{"formula": "monoclinic Fe2RhIr5Zr8", "sg": "No. 8", "xc": "PET-OMat-S (machine-learned potential)", "V/N [Å3/atom]": 18.0}
{"formula": "antiperovskite InSc3N", "sg": "No. 221", "case": "under uniaxial strain of +0.5% in the [001] direction", "xc": "mBEEF", "V/N [Å3/atom]": 18.0, "observed": "unstrained InSc3N (Pm-3m): volume 17.60 Å³/atom (diffraction)"}
{"formula": "GeSiO4", "sg": "I41md", "case": "+1.5% biaxial strain in the (001) plane", "xc": "rigid-ion Morse (force field)", "V/N [Å3/atom]": 9.1}
{"formula": "chalcopyrite AgGaS2", "sg": "I-42d", "xc": "vdW-DF3-opt2", "V/N [Å3/atom]": 21.5, "observed": "volume 21.30 Å³/atom (diffraction)"}
{"formula": "trigonal Sn4CuAuCo2", "sg": "No. 164", "xc": "SG4", "V/N [Å3/atom]": 18.1}
{"formula": "tetragonal CoFeNb10", "sg": "No. 139", "xc": "SevenNet-0 (machine-learned potential)", "V/N [Å3/atom]": 17.1}
{"formula": "orthorhombic Sn4GaMg3", "sg": "No. 47", "case": "(001)-plane biaxial strain: +0.5%", "xc": "DFT-PBEsol", "V/N [Å3/atom]": 23.0}
{"formula": "orthorhombic Ni4SrBa3O8", "sg": "No. 44", "case": "under uniaxial strain of -0.5% in the [001] direction", "xc": "PET-OMat-S (machine-learned potential)", "V/N [Å3/atom]": 15.9}
{"formula": "Cu4ZnCdGe2S2Se6", "sg": "Cm", "case": "at 4.5 GPa", "xc": "DFT-HSE06", "V/N [Å3/atom]": 20.6}
{"formula": "orthorhombic sodium thiophosphate (Na3PS4)", "sg": "No. 31", "xc": "DFT-PBEsol", "V/N [Å3/atom]": 25.6, "observed": "Na3PS4 (P-421c): volume 21.44 Å³/atom (300 K, diffraction)"}
{"formula": "rhombohedral In2Ta5C3", "sg": "No. 166", "xc": "DFT-PBEsol", "V/N [Å3/atom]": 14.4}
{"formula": "orthorhombic AlCuSSe", "sg": "No. 24", "case": "(010)-plane biaxial strain: +2%", "xc": "DFT-HSE06", "V/N [Å3/atom]": 20.5}
{"formula": "orthorhombic Co5WTa2", "sg": "No. 47", "case": "pressure: 12 GPa", "xc": "SevenNet-0 (machine-learned potential)", "V/N [Å3/atom]": 12.3}
{"formula": "monoclinic BeSnMg2Se4", "sg": "No. 12", "xc": "PET-OMat-S+D3(BJ) (machine-learned potential)", "V/N [Å3/atom]": 20.3}
{"formula": "TiMoCr2N4", "sg": "Pmm2", "case": "at 4.5 GPa", "xc": "DFT-r2SCAN", "V/N [Å3/atom]": 9.3}
{"formula": "KInSe", "sg": "Cmcm", "xc": "DFT-PBEsol", "V/N [Å3/atom]": 30.8}
{"formula": "Ba4NiAu", "sg": "C2/m", "xc": "DFT-PBEsol", "V/N [Å3/atom]": 43.5}
{"formula": "Zr2V3Mo2", "sg": "R-3m", "xc": "DFT-HSE06", "remark": "doubtful: this method may have relaxed the cell to another structure than the given one", "V/N [Å3/atom]": 16.1}
{"formula": "CoGeF4", "sg": "Pmn21", "xc": "DFT-PBEsol", "V/N [Å3/atom]": 13.8}
{"formula": "tetragonal Pd5FeSb", "sg": "No. 123", "case": "under uniaxial strain of -1.5% in the [110] direction", "xc": "DFT-PBEsol", "V/N [Å3/atom]": 15.9}
{"formula": "hexagonal Na3Ba3As2Bi", "sg": "No. 189", "xc": "DFT-r2SCAN", "V/N [Å3/atom]": 32.2}
{"formula": "monoclinic Hg2PbS3", "sg": "No. 9", "xc": "DFT-r2SCAN", "V/N [Å3/atom]": 27.6}
{"formula": "monoclinic Sn3HgPb2S6", "sg": "No. 12", "xc": "WC", "V/N [Å3/atom]": 24.4}
{"formula": "rhombohedral Cu2Pt3", "sg": "No. 166", "xc": "PET-OMAD-S (machine-learned potential)", "V/N [Å3/atom]": 13.7}